DFT results

We ran HSE06 hybrid DFT on Au7Cu2 in P-31m, No. 162 and found that its theoretical energy band gap is 0.0 eV.
When Se at the C position (SeC) (site 2 of 2) in Hf8C3N2 in C2/m, No. 12 (substituted fraction x = 1/6) is calculated with HSE06 hybrid DFT (remark: doubtful: it includes the strain energy of another functional's geometry), the energy of substitution is 2.8 eV.
When the (10-10) surface of YAuO2 in R-3m (10.2 Å film) is calculated with r2SCAN meta-GGA, the mean NN distance is 2.035 Å, the z_max − z_min of the slab's atomic positions is 9.232 Å and the minimum interatomic distance is 1.915 Å.
Measurements on bulk ZnYAsO (P4/nmm) find a band gap of 1.9 eV (optical). When a (11-20) slab of ZnYAsO in R-3m, No. 166 (9.8 Å slab) is calculated with HSE06 hybrid DFT, the theoretical minimum vertical band gap is 1.687 eV.